Simulation summary

Cd3HgZn2Se6 in Cm, monoclinic was studied in r2SCAN, where its mean atomic volume equals 26.9 Å^3/atom. CaPdBi2O6 in R3 was studied in r2SCAN, where its static dielectric constant κ equals 40.6. Within MS-B86bl, RhAl3 in Cmcm, orthorhombic (remark: doubtful: it includes the strain energy of another functional's geometry) is found to have a ΔHf of -0.69 eV per atom. Nb3Pd2 in I4/mmm, tetragonal (+1.5% biaxial strain parallel to (001)) was studied in optB88-vdW, where its electronic DOS in a window of about ±0.2 eV centered on the Fermi energy equals 0.825 states/eV per atom. Within rVV10, ZrVSe4 in C2/m, monoclinic is found to have an incompressibility of 38 GPa. Sc2Rh2TeS in P-4m2, tetragonal was studied in PET-OMat-S (machine-learned potential), where its mean atomic volume equals 19.4 Å^3/atom. Within LDA, Ta2Ni3Ir in R-3m, rhombohedral (remark: doubtful: the average over energy may be far from the value at the Fermi level itself, and can even change the other way) is found to have an electronic DOS in a window of about ±0.2 eV centered on the Fermi energy of 1.048 states/eV per atom. Within HSE06, BiAlF6 in R-3 is found to have a calculated E_gap of 7.07 eV. Within LDA, MgMn3Se2Te2 in P3m1, trigonal (under 8 GPa pressure) is found to have a calculated E_gap of 0.00 eV. Within r2SCAN, WMoSn in I4/mmm, tetragonal (under 1.5 GPa pressure) is found to have a lattice parameter a of 3.188 Å, a c-axis length of 21.87 Å, a density ρ of 11.91 g/cc, an avg. NN distance rNN of 2.727 Å, a shortest center-to-vertex distance in the Sn coordination polyhedron of 2.836 Å and a maximum first-shell bond length around tin of 3.230 Å. Within r2SCAN, Sc2Au4ZnGa in P4/mmm, tetragonal (in the Sc2Rh4ZnGa lattice) is found to have an avg. NN distance rNN of 2.674 Å and an Au-site bond length averaged over the 8 nearest neighbours of 2.678 Å. WTi3C4 in Pmm2, orthorhombic was studied in PBEsol, where its ΔHf equals -0.18 eV per atom. Within OFR2, SrPd2As2 in I4/mmm, tetragonal is found to have a ΔHf of -0.80 eV per atom. Within HSE06, Ag2HgPbTe4 in I-42m is found to have a ΔHf of -0.18 eV per atom. Within OFR2, Zr4Pt2CN in P-3m1, trigonal is found to have a mean atomic volume of 15.9 Å^3/atom. Sr6S5Se in C2/m was studied in PET-MAD-S 1.6 (machine-learned potential) (remark: without LO-TO splitting), where its highest phonon wavenumber at q = 0 (without LO–TO splitting) equals 241 cm⁻¹. HfAg5 in P4/mmm, tetragonal (+2% biaxial strain parallel to (001)) was studied in HSEsol, where its mean atomic volume equals 17.7 Å^3/atom. Within PBEsol, ordered Cd0.75Hg0.25Te in R3m, rhombohedral is found to have a minimum optical phonon frequency ω_min at the Γ point (imaginary modes negative) of 19.77 cm⁻¹. ordered Mg0.5Zn0.5O in Pmn21, orthorhombic (+1.6% biaxial strain parallel to (001)) was studied in HSE06, where its calculated E_gap equals 3.50 eV. Experiment gives Mg0.5Zn0.5O (alloy, P63mc) a band gap of 4.5 eV (film). Ir2GaAl in P4/mmm was studied in PBEsol, where its incompressibility equals 247 GPa. Ga2Al4P3Bi3 in P-4m2, tetragonal was studied in PET-MAD-S 1.6+D3(BJ) (machine-learned potential), where its minimum optical phonon frequency ω_min at the Γ point (imaginary modes negative) equals 37.73 cm⁻¹, its orientation-averaged phonon thermal conductivity at 300 K equals 14.20 W/(m K), its κph(300 K) perpendicular to the c axis equals 16.30 W/(m K), its κph ∥ c at 300 K equals 9.984 W/(m K) and its average lattice thermal conductivity of the isotopically pure crystal at 300 K equals 14.25 W/(m K). MnFe2Pt in I4/mmm (on the lattice of MnFe2Ni) was studied in r2SCAN (remark: doubtful: it relaxed to a cell whose proportions differ from the given one's by over 8%), where its magnetic moment equals 2.31 μB per atom. Within PET-OMat-S (machine-learned potential), CaNi2Al in R-3m, rhombohedral is found to have an incompressibility of 62 GPa. Within MS-B86bl, TiZrWN3 in P-6, hexagonal (in the TiNbWN3 lattice) is found to have an electronic DOS in a window of about ±0.2 eV centered on the Fermi energy of 0.488 states/eV per atom. Cu2Bi2O2SSe in P4mm was studied in PBEsol+D3(BJ), where its conduction-band effective mass equals 0.23 m₀. YTiInAl in P4mm was studied in r2SCAN (remark: not the ground state), where its electronic DOS in a window of about ±0.2 eV centered on the Fermi energy equals 0.468 states/eV per atom, its average vF equals 3.521 10⁵ m/s and its spin polarization P close to the Fermi level equals 5.42 %. TaZrSi in Fmmm, orthorhombic was studied in HISS, where its calculated E_gap equals 0.00 eV. Within MACE-MPA-0 (machine-learned potential), ordered LiSe0.75S0.25 in P3m1, trigonal is found to have a mean atomic volume of 19.1 Å^3/atom. Within PBEsol, ZnPInS4 in Imma (remark: without LO-TO splitting) is found to have a highest phonon wavenumber at q = 0 (without LO–TO splitting) of 361 cm⁻¹. Sr6Ca2N4Se in R3m, rhombohedral (+0.8% biaxial strain parallel to (0001)) was studied in PBEsol, where its mean atomic volume equals 26.2 Å^3/atom. BaZn2O3 in Immm, orthorhombic was studied in WC, where its mean atomic volume equals 13.2 Å^3/atom. Within OFR2, NbO in Pm-3m (+1% uniaxial strain along [111]) is found to have a mean atomic volume of 12.4 Å^3/atom. Measurements on unstrained NbO (Pm-3m) find a volume of 12.44 Å³/atom (diffraction).